Within r2SCAN, ordered In0.5Al0.5N (space group R-3m) is found to have a calculated minimum direct band gap of 2.921 eV. In experiments on In0.5Al0.5N (alloy, wurtzite, P63mc), the optical gap is 2.56 eV (film, sputtered on sapphire, degenerate n-type 10^20-10^21 cm-3, Burstein-Moss shifted).
Within rev-vdW-DF2, BN (space group P-6m2) (biaxial ε∥ = -0.8%, (0001) plane) is found to have an energy relative to the unstrained structure of 4.064 meV atom⁻¹ and an average in-plane stress (σxx + σyy)/2 (tensile > 0) of -9.070 GPa.
Within PET-OMat-S (machine-learned potential), CuTa3 (space group Pm-3m) (remark: without LO-TO splitting) is found to have a maximum zone-center phonon frequency (no LO-TO splitting) of 190 cm^-1.
FeCd2GeO5 (space group P4/nmm) was studied in PBE+U, where its maximum local spin moment equals 3.730 Bohr magnetons.
Within r2SCAN, GaInO3 (space group P6_3/mmc) (biaxial ε∥ = -0.8%, (0001) plane) is found to have a calculated Eg of 2.30 eV. As measured, unstrained GaInO3 (β-Ga2O3 type, C2/m) has a band gap of 3.3 eV (approximate).
SnTiMoTe6 (space group Cm) (+1% biaxial strain in the (001) plane, other dimensions held) was studied in rev-vdW-DF2, where its electronic DOS in a window of about ±0.2 eV centered on the Fermi energy equals 0.528 states/eV per atom, its energy relative to the unstrained structure equals 1.469 meV atom⁻¹ and its average in-plane stress (σxx + σyy)/2 (tensile > 0) equals 0.903 GPa.
Within PBE, Zn3Au (space group R-3m) is found to have a volume per atom of 15.9 Å³ per atom. In experiments on Zn3Au (Pm-3n), the volume is 15.43 Å³/atom (diffraction).
Within r2SCAN, GaInSc2Se6 (space group P-3m1) is found to have a calculated Eg of 0.00 eV.
Within PBE+U, Zn2Eu2As3 (space group C2/m) is found to have a net magnetic moment μ of 2.00 μB per atom.
Al2BiLuO6 (space group Fm-3m) (pressure: 6 GPa) was studied in PBE0@PBE, where its calculated minimum direct band gap equals 4.862 eV.
Within PBE, PtNi (space group P2) (+0.8% uniaxial deformation along [001]) is found to have an electronic DOS in a window of about ±0.2 eV centered on the Fermi energy of 1.567 states/eV per atom, a spin polarization ratio near the Fermi energy of -58.46 %, a maximum local spin moment of 0.813 Bohr magnetons, an energy relative to the unstrained structure of 0.633 meV atom⁻¹ and a uniaxial stress σ (positive in tension) of 1.877 GPa. In experiments on unstrained Ni0.5Pt0.5 (alloy, Fm-3m), the ordered moment is 0.28 μB (for Ni, magnetic diffuse neutron scattering).
Within PBEsol, Ga2AlPAs2 (space group P3m1) is found to have a me* of 0.06 m0.
Within PBE+D3+SOC, SnS2 (space group I-42d) (biaxial ε∥ = -1.5%, (100) plane) is found to have a calculated minimum direct band gap of 1.754 eV. In the lab, unstrained SnS2 (CdI2 type (C6), P-3m1) shows a smallest direct gap of 2.88 eV (direct transition, optical absorption).
Within SevenNet-0+D3(BJ) (machine-learned potential), HfSiO4 (space group P2) is found to have a formation energy of -3.08 eV/atom. As measured, HfSiO4 (hafnon (zircon structure), I41/amd) has a formation enthalpy of -2050.6 kJ/mol (298 K, drop solution calorimetry).
Zn2SSe (space group P3m1) was studied in PBEsol, where its formation energy equals -0.73 eV/atom.
Within GFN1-xTB (tight binding), ordered Sn0.25Si0.75C (space group P3m1) (biaxial ε∥ = +2.25%, (0001) plane) is found to have a volume per atom of 12.2 Å³ per atom.
Within SevenNet-l3i5 (machine-learned potential), Y2ScAlO6 (space group P-6m2) is found to have a Voigt–Reuss–Hill shear modulus of 69.90 GPa, a Young's modulus (Voigt–Reuss–Hill average) of 183.2 GPa, a C11 of 237.0 GPa, a C12 of 121.7 GPa, a C13 of 124.3 GPa and a C33 of 236.8 GPa.
tetragonal CsO2 (pressure: 4 GPa) was studied in MACE-MPA-0 (machine-learned potential), where its volume per atom equals 21.1 Å³ per atom. In the lab, CsO2 (I4/mmm) at ambient pressure shows a volume of 24.55 Å³/atom (diffraction).
rock salt AgBr (biaxial ε∥ = +0.5%, (111) plane) was studied in PBEsol, where its me* equals 0.18 m0. Experimentally, unstrained AgBr (Fm-3m) has an electron mass of 0.29 m_e.
Within rev-vdW-DF2, PbZnSe2 (space group P-6m2) is found to have a formation energy of -0.36 eV/atom.
Within MACE-MPA-0 (machine-learned potential), Ni5MnIrFe7 (space group P4mm) is found to have a Voigt–Reuss–Hill shear modulus of 90.14 GPa, a Young's modulus (Voigt–Reuss–Hill average) of 231.8 GPa, a C11 of 316.2 GPa, a C12 of 75.96 GPa, a C13 of 141.3 GPa and a C33 of 273.7 GPa.
Fe3Ni2 (space group P4/mmm) was studied in revTPSS, where its net magnetic moment μ equals 1.85 μB per atom. Experimentally, Fe0.6Ni0.4 (alloy, Fm-3m) has a saturation moment per atom of 1.78 μB (magnetisation).
SrCaZr2O6 (space group Imm2) (at 10 GPa) was studied in LDA (remark: without LO-TO splitting), where its maximum zone-center phonon frequency (no LO-TO splitting) equals 850 cm^-1.
YScBN3 (space group I4mm) was studied in PBEsol, where its volume per atom equals 11.7 Å³ per atom.